We ran r2SCAN on the (100) surface plane of trinickel aluminide in Pmmn (8.1 Å thick film) and found that its workfunction is 4.98 eV.
When the (100) surface plane of iron zirconium silicide Fe$_2$ZrSi$_2$ in I4/mmm (3.8 Å thick film) is calculated with optB88-vdW, the magnetic moment is 0.50 μB/atom.
When a Sb dopant on a Se site (site 2 of 3) in HfPt$_2$S$_3$Se$_3$ in P3m1 (1/12 substitution) is calculated with HSEsol (remark: doubtful), the net μ$_{spin}$ per cell is 0.000 μ_B and the largest single-site spin moment (m$_{max}$) is 0.000 μ_B.
When the (001) surface plane of YPo in Fm$\bar{3}$m (12.5 Å thick film) is calculated with LDA (remark: doubtful: it includes the strain energy of another functional's geometry), the surface energy σ is 0.42 J/m².
When the barium magnesium gold silicide BaMg$_2$AuSi in Fmm2 is calculated with HSE06, the calculated band gap is 0.00 eV.
When the barium phosphide BaP$_3$ in C2/m is calculated with mBEEF, the volume is 25.4 A^3/atom.
We ran HSE06 on the (110) surface plane of Bi$_2$Si$_2$O$_7$ in C2/m (11.1 Å thick film) and found that its calculated E$_g$ (direct) is 4.058 eV.
When platinum diselenide in R$\bar{3}$m is calculated with optB88-vdW, the calculated energy of the lowest unoccupied state relative to the highest occupied state is 0.000 eV.
We ran PBE0-1/3 on a Mn dopant on an In site in zinc-blende indium arsenide (12.5% Mn doping) and found that its calculated largest E$_g$ near the Fermi energy is 0.348 eV, its calculated energy of the lowest unoccupied state relative to the highest occupied state is 0.000 eV, its net μ$_{spin}$ per cell is 4 μ_B and its largest single-site spin moment (m$_{max}$) is 4.367 μ_B. Experimentally, undoped InAs (zinc blende, F-43m) has a band gap of 0.42 eV.
When the Pd-Au-In compound PdAu$_6$In$_2$ in C2/m is calculated with optB88-vdW, the calculated band gap is 0.00 eV.
We ran r2SCAN+SOC on a neutral vacant P site in barium palladium phosphide BaPdP in P2$_1$3 (24-site supercell, all Δμ = 0 relative to the elemental phases) (remark: doubtful: it includes the strain energy of another functional's geometry) and found that its ΔE$_f$ is 2.87 eV.
We ran PET-OMat-S (machine-learned potential) on the Pd-Cu-Al compound Pd$_2$Cu$_7$Al$_3$ in Imm2 and found that its Debye characteristic temperature from elastic data is 339.5 K.
We ran r2SCAN on the rubidium chloride RbCl$_2$ in I4/mmm and found that its calculated E$_g$ (direct) is 2.772 eV.
When the (100) surface plane of Mg-Sn compound MgSn$_2$ in C2/m (9.5 Å thick film) is calculated with r2SCAN, the density of states within about 0.2 eV of the Fermi energy is 0.431 states/eV per atom.
When Cd substituting for Mg (next to 4 Ir, 4 Mg and 3 Si) in Mg3Ir2ZnSi2 in P3m1 (1 in 12) is calculated with HSE06 (remark: doubtful: it includes the strain energy of another functional's geometry), the energy of substitution is 0.60 eV.
We ran r2SCAN+D3(BJ) on a neutral C vacancy in C2BiO3 in C2/m (36-atom cell, from the pure elements) and found that its ΔE$_f$ is 0.63 eV.
We ran PBEsol on the (110) surface plane of Co-Pt compound CoPt in P4/nmm (7.6 Å thick film) and found that its calculated band gap is 0.00 eV. Experiment gives bulk CoPt (phase not stated) a band gap of 0 eV (metallic, no gap).
When a Sr dopant on a Rb site in rubidium gold carbide RbAuC$_2$ in P4/mmm (1/8 substitution) is calculated with r2SCAN+SOC, the energy of substitution is -0.80 eV.
When Sr2CuO2ClI in I4mm is calculated with HSE06, the density of states within about 0.2 eV of the Fermi energy is 0.094 states/eV per atom.
We ran r2SCAN on Li substituting for Ge (site 1 of 2) in 4H-Ge in P63/mmc (1 in 32) (remark: doubtful: the k-mesh, or the interpolation on it, may be too coarse) and found that its avg. dopant–NN distance (4 neighbors) is 2.429 Å and its volumetric strain based on volume per atom is 0.119 %.
When the (100) surface plane of Zr-Pd-In compound Zr$_6$PdIn in I4/mmm (6.6 Å thick film) is calculated with WC, the workfunction is 3.20 eV.
When a Re dopant on a Mn site in manganese cobalt silicide Mn$_3$Co$_8$Si$_5$ in Pm$\bar{3}$m (1/6 substitution) is calculated with PBEsol (remark: doubtful: the average over energy may be far from the value at the Fermi level itself, and can even change the other way), the density of states within about 0.4 eV of the Fermi energy is 0.534 states/eV per atom and the spin polarization near E$_F$ is -7.12 %.
When the (110) surface plane of Sr-Ca compound Sr$_2$Ca in I4/mmm (11.6 Å thick film) is calculated with AM05 (remark: doubtful: it includes the strain energy of another functional's geometry), the surface energy σ is 0.56 J/m².
We ran HISS on the ytterbium platinum germanide YbPtGe in Pnma and found that its density of states within about 0.4 eV of the Fermi energy is 0.397 states/eV per atom.